DFT results

compound; symmetry; system; method; remark; result; measured
zircon-type CrLuO4; -; -; GGA-PBEsol; -; "density of states within about 0.4 eV of the Fermi energy 0.406 states/eV per atom; spin polarisation in the vicinity of the Fermi level 92.75 %; largest atomic spin magnetic moment 0.786 Bohr magnetons"; -
FePd7; Fm-3m; neutral Fe antisite on the Pd site (next to 12 Pd), simulation box of 32 atoms; N12; -; "density of states within about 0.4 eV of the Fermi energy 1.243 states/eV per atom; spin polarisation in the vicinity of the Fermi level -34.95 %; total magnetic moment per cell 24.53 Bohr magnetons; largest atomic spin magnetic moment 3.193 Bohr magnetons"; -
KNaZnSe2; C2/c; -; HSE; -; computed energy band gap 2.79 eV; -
AgS6Ti3; P-31c; neutral Ag antisite on the Ti site (site 1 of 2), simulation box of 40 atoms; r2SCAN+SOC; -; density of states within about 0.4 eV of the Fermi energy 0.455 states/eV per atom; -
In2S3; Fddd; -; B3PW91; -; "computed largest energy gap near the Fermi level 2.203 eV; computed HOMO-LUMO energy gap ΔE_HL 2.203 eV"; In2S3 (β, I41/amd): band gap 2.1 eV (indirect)
Sn5Sr3; Cmcm; -; r²SCAN; -; "lattice constant a 10.73 Å; b-axis lattice constant 8.682 Å; cell parameter along the c axis 10.91 Å"; a = 10.644, b = 8.588, c = 10.895 Å (structure refinement, on the paper's own axes)
MoN6Nb2Zr3; P-6m2; N-site O (site 2 of 3), 4.17% O-doped; HSE; -; density of states within about 0.4 eV of the Fermi energy 0.320 states/eV per atom; -
CsF6LaPb; P3; neutral H interstitial, 27-atom supercell, referenced to the pure elements; DFT-LDA; doubtful; formation enthalpy 1.86 eV; -
AsCu3Pd4; I4/mmm; As-site Ge, 1-in-4 replacement; N12; doubtful: it includes the strain energy of another functional's geometry; substitution energy -0.68 eV; -
Sc2HfZr4Ti; P4/mmm; neutral Sc vacancy (next to 4 Hf and 8 Zr), 32-atom cell; r²SCAN; -; density of states within about 0.4 eV of the Fermi energy 1.402 states/eV per atom; -
Pd3Te8; R-3; neutral Te-on-Pd antisite, 33-atom cell, Pd-rich; optPBE-vdW; doubtful: it includes the strain energy of another functional's geometry; formation enthalpy 2.42 eV; -
Hf3N6Ti2Zr; P1; neutral missing N atom (next to 2 Hf, 2 Ti and 2 Zr), simulation box of 36 atoms; HSE; -; density of states within about 0.4 eV of the Fermi energy 0.312 states/eV per atom; -
Ta2VO6; P42/mnm; Se substituting for O (site 2 of 2), 1 in 24; N12; "not the ground state; doubtful: it includes the strain energy of another functional's geometry"; substitution energy 6.03 eV; -
Cu2Sn3; -; (0001) film, about 13 Å thick, with In for the outermost Sn; HSE; doubtful; density of states within about 0.2 eV of the Fermi energy 0.354 states/eV per atom; -
In3AlAs4; R-3m; neutral Al-on-In antisite (site 1 of 2), 32-atom cell; r²SCAN; -; density of states within about 0.4 eV of the Fermi energy 0.441 states/eV per atom; -
Pd5Rh; P4/mmm; (1 0 1) slab, t_film = 10.6 Å; DFT-LDA; -; E_vac − E_F 5.24 eV; -